Calculated properties

PBE gives cubic Ta₄InTe₄Se₄ (F4̄3m) an a of 11.18 Å, a crystal density of 7.922 g/cc, an average distance from each atom to its closest neighbor of 2.628 Å and a minimum distance between any two atoms of 2.564 Å. r2SCAN+rVV10 gives a vanadium dopant on a Si site (site 1 of 2) in tetragonal BiSi₂NbO₈ (I4̄m2) (1/6 substitution) a computed largest energy gap near the Fermi level of 0.612 eV and a computed HOMO-LUMO energy gap ΔE_HL of 0.060 eV. PBE predicts that a (100)-oriented surface of tetragonal ordered Ga₀.₂Al₀.₈As (I4̄) (thickness t = 4.5 Å) has an ionisation energy of 4.64 eV. r²SCAN predicts that the (010) surface of HfNbN2 (C2/m) (7.7 Å film) has a workfunction of 4.06 eV. r²SCAN predicts that a Cl dopant on an O site (Cl_O) in tetragonal hafnium germanate (I4₁/a) (1/16 substitution) (remark: doubtful: it includes the strain energy of another functional's geometry) has a substitution energy of 5.99 eV. MACE-MPA-0 (machine-learned potential) gives rhombohedral InGaO₃ (indium gallium oxide) (R3m) a bulk modulus of 158 GPa. rSCAN gives InGaN2 (R3m) a computed band gap of 0.55 eV. In experiments on In0.5Ga0.5N (alloy, wurtzite, P63mc), the band gap is 1.75 eV (film, 295 K, optical absorption). rVV10 gives rhombohedral Hf₂Zr₂TiN₅ (hafnium zirconium titanium nitride) (R3̄m) a mean density of states in a window of roughly ±0.4 eV centred on E_F of 0.346 states/eV per atom. r²SCAN predicts that tetragonal AlB₂N₃ (I4̄m2) has an a of 2.713 Å, a lattice parameter c of 11.89 Å, a crystal density of 3.440 g/cc, an average distance from each atom to its closest neighbor of 1.649 Å and a mean interatomic distance between nitrogen and its 2 nearest neighbouring atoms of 1.615 Å. PBE predicts that InGa3N4 (P-43m) has a transverse acoustic velocity v_T in polycrystalline form of 3.711 km s⁻¹ and a Debye temperature derived from elastic moduli of 525.9 K. PBEsol gives a (101̄0)-oriented surface of rhombohedral Co-Fe compound CoFe (R3̄m) (thickness t = 3.6 Å) a spin polarization near E_F of -62.99 % and a largest atomic spin magnetic moment of 2.742 Bohr magnetons. WC gives a neutral Cu interstitial in Li16TaNbP8O (R3) (27-atom cell, from the pure elements) (remark: doubtful: it includes the strain energy of another functional's geometry) a formation energy E_f of 0.89 eV. r²SCAN gives an Y dopant on a Hf site (Y_Hf) (next to 4 C and 2 N) in cubic Hf₄C₃N (Pm3̄m) (6.25% Y doping) a mean density of states in a window of roughly ±0.4 eV centred on E_F of 0.165 states/eV per atom. AM05 gives Cu substituting for Co in fluorite-type CoSi2 (Fm-3m) (1 in 8) a mean density of states in a window of roughly ±0.4 eV centred on E_F of 0.287 states/eV per atom. PBE gives orthorhombic HfZrNbN₃ (hafnium zirconium niobium nitride) (Imm2) a mean density of states in a window of roughly ±0.2 eV centred on E_F of 0.324 states/eV per atom. PBE gives tetragonal Pb₄Zr₂HfSnO₁₂ (I4mm) (remark: doubtful: the cell and its end members may not have kept one structure) an energy of mixing ΔE_mix (reference states: Pb₂ZrSnO₆ and Pb₂ZrHfO₆, both in space group P4mm) of -3.892 meV atom⁻¹.